First-principles data

At the AM05 level, Ni6Ge2Si [P-62m] shows a near-Fermi-level density of states (DOS, window half-width ≈ 0.2 eV) of 0.359 states/eV per atom.

According to r²SCAN, Zn6Sn [R-3m] has a near-Fermi-level density of states (DOS, window half-width ≈ 0.2 eV) of 0.278 states/eV per atom.

According to r2SCAN+D3(BJ)-ATM+SOC, Ti2HfMoC4 [C2/m] ((001) biaxial strain, ε∥ = +1.5%, ε⊥ = 0) has a near-Fermi-level density of states (DOS, window half-width ≈ 0.2 eV) of 0.329 states/eV per atom.

At the WC level, La4CoAg2 [C2/m] (under 6 GPa) shows a near-Fermi-level density of states (DOS, window half-width ≈ 0.2 eV) of 0.916 states/eV per atom.

According to LDA, Pd3In [Pm-3m] (under biaxial strain of +2.4% in the (110) plane) has a near-Fermi-level density of states (DOS, window half-width ≈ 0.2 eV) of 0.772 states/eV per atom, an average Fermi velocity of 3.663 10⁵ m/s, an E_strain of 13.95 meV/atom and a mean in-plane stress σ∥ (positive = tensile) of 6.154 GPa.

At the PBEsol level, TaW7 [I4/mmm] shows a near-Fermi-level density of states (DOS, window half-width ≈ 0.2 eV) of 0.382 states/eV per atom, an isotropic shear modulus μ (Hill approximation) of 146.3 GPa, an E_VRH of 379.1 GPa, a second-order elastic constant C11 of 496.1 GPa, a second-order elastic constant C12 of 233.6 GPa and a second-order elastic constant C13 of 202.1 GPa.

According to BEEF-vdW, Ba3CaLa2N4 [Pm] has a near-Fermi-level density of states (DOS, window half-width ≈ 0.2 eV) of 0.346 states/eV per atom.

At the rev-vdW-DF2 level, Nb2CSe2 [R-3m] (remark: doubtful: the average over energy may be far from the value at the Fermi level itself, and can even change the other way) shows a near-Fermi-level density of states (DOS, window half-width ≈ 0.2 eV) of 0.225 states/eV per atom.

According to optB88-vdW, CrMoN2 [P4/mmm] has a near-Fermi-level density of states (DOS, window half-width ≈ 0.2 eV) of 0.816 states/eV per atom, an average Fermi velocity of 3.326 10⁵ m/s, a spin polarisation of the electronic states near the Fermi level of 9.31 % and a maximum local spin moment of 2.419 μ_B.

At the HSE06 level, ZnSnS [Cmcm] (under 1 GPa) shows a near-Fermi-level density of states (DOS, window half-width ≈ 0.2 eV) of 0.158 states/eV per atom.

At the BEEF-vdW level, MoCu5 [Cmmm] (on the lattice of MoIr5) shows a near-Fermi-level density of states (DOS, window half-width ≈ 0.2 eV) of 1.139 states/eV per atom.

According to OFR2, Ti3Ru2Pt [P4/mmm] has a near-Fermi-level density of states (DOS, window half-width ≈ 0.2 eV) of 0.912 states/eV per atom.

According to HSE06, Mn2Rh3Ge [P-3m1] (under 6 GPa) has a near-Fermi-level density of states (DOS, window half-width ≈ 0.2 eV) of 0.178 states/eV per atom, a spin polarisation of the electronic states near the Fermi level of 14.19 %, an isotropic shear modulus μ (Hill approximation) of 106.2 GPa, an E_VRH of 273.8 GPa, a second-order elastic constant C11 of 361.0 GPa and a second-order elastic constant C12 of 147.0 GPa.

At the PBEsol level, Ti2Ag5 [I4/mmm] (-0.75% strain applied along the [100] axis) shows a near-Fermi-level density of states (DOS, window half-width ≈ 0.2 eV) of 0.444 states/eV per atom, an E_strain of 0.415 meV/atom and a uniaxial stress σ (positive in tension) of -0.851 GPa.

According to rev-vdW-DF2, Zr3S2Se2Te2 [P3m1] has a near-Fermi-level density of states (DOS, window half-width ≈ 0.2 eV) of 0.256 states/eV per atom.

At the PBEsol level, MnAs [P63/mmc] shows a near-Fermi-level density of states (DOS, window half-width ≈ 0.2 eV) of 0.732 states/eV per atom, an average Fermi velocity of 3.329 10⁵ m/s, a spin polarisation of the electronic states near the Fermi level of -16.06 % and a maximum local spin moment of 2.486 μ_B. Experiment gives it an ordered moment of 3.3 μB (for Mn, 4 K, neutron diffraction).

At the r2SCAN+D3(BJ) level, HfTiSSe2Te [Pm] ([001]–[010] shear strain: +4.5%) (remark: doubtful: the cells may differ in a second way, such as a distortion that only some of them made, so their differences needn't come from the stated change) shows a near-Fermi-level density of states (DOS, window half-width ≈ 0.2 eV) of 0.076 states/eV per atom and an E_strain of 5.775 meV/atom.

According to LAK, In3BSb4 [Amm2] has a near-Fermi-level density of states (DOS, window half-width ≈ 0.2 eV) of 0.066 states/eV per atom.

At the PBEsol+SOC level, UIrGa5 [P4/mmm] (+1.5% uniaxial strain along [100]) shows a near-Fermi-level density of states (DOS, window half-width ≈ 0.2 eV) of 0.669 states/eV per atom.

At the v2-sregTM level, VTaSiC3 [P3m1] (-0.5% uniaxial strain along [1-100]) shows a near-Fermi-level density of states (DOS, window half-width ≈ 0.2 eV) of 0.467 states/eV per atom.

At the r²SCAN level, Ba2CuCd4Al3 [P-4m2] shows a near-Fermi-level density of states (DOS, window half-width ≈ 0.2 eV) of 0.430 states/eV per atom.

According to mBEEF, YSc2InAs [P4/mmm] has a near-Fermi-level density of states (DOS, window half-width ≈ 0.2 eV) of 0.501 states/eV per atom.

According to SG4, AuSn4P2 [C2/m] has a near-Fermi-level density of states (DOS, window half-width ≈ 0.2 eV) of 0.344 states/eV per atom.

At the r²SCAN level, NiAg3 [I4/mmm] (remark: doubtful: the average over energy may be far from the value at the Fermi level itself, and can even change the other way) shows a near-Fermi-level density of states (DOS, window half-width ≈ 0.2 eV) of 0.462 states/eV per atom.

According to LAK, Fe6CdSi [R-3m] (no spin) has a near-Fermi-level density of states (DOS, window half-width ≈ 0.2 eV) of 1.524 states/eV per atom.

At the HISS level, HfTiNbSn [P4mm] (+1.6% biaxial strain in the (001) plane) shows a near-Fermi-level density of states (DOS, window half-width ≈ 0.2 eV) of 0.435 states/eV per atom, an average Fermi velocity of 5.256 10⁵ m/s, an E_strain of 7.198 meV/atom and a mean in-plane stress σ∥ (positive = tensile) of 3.551 GPa.

According to LAK, Al4As3N [Pm-3m] (on the lattice of Ga4As3N) (remark: doubtful) has a near-Fermi-level density of states (DOS, window half-width ≈ 0.2 eV) of 0.350 states/eV per atom.

At the PBEsol level, Ag7Cu [Fm-3m] shows a near-Fermi-level density of states (DOS, window half-width ≈ 0.2 eV) of 0.286 states/eV per atom.

According to v2-sregTM, Ca2LaInSi [I4mm] ((001) biaxial strain, ε∥ = -1.5%, ε⊥ = 0) has a near-Fermi-level density of states (DOS, window half-width ≈ 0.2 eV) of 0.979 states/eV per atom.

At the r²SCAN level, Pt5Cu3 [P4/mmm] shows a near-Fermi-level density of states (DOS, window half-width ≈ 0.2 eV) of 1.097 states/eV per atom, an isotropic shear modulus μ (Hill approximation) of 66.76 GPa, an E_VRH of 182.5 GPa, a second-order elastic constant C11 of 368.9 GPa, a second-order elastic constant C12 of 151.6 GPa and a second-order elastic constant C13 of 193.2 GPa.

At the r2SCAN+rVV10 level, Hf2VIn [P4/mmm] ((001) biaxial strain, ε∥ = +1%, ε⊥ = 0) shows a near-Fermi-level density of states (DOS, window half-width ≈ 0.2 eV) of 0.999 states/eV per atom, an average Fermi velocity of 2.960 10⁵ m/s, an E_strain of 3.313 meV/atom and a mean in-plane stress σ∥ (positive = tensile) of 2.706 GPa.

At the r2SCAN-L level, GaAl3N3Sb [Cm] shows a near-Fermi-level density of states (DOS, window half-width ≈ 0.2 eV) of 0.289 states/eV per atom.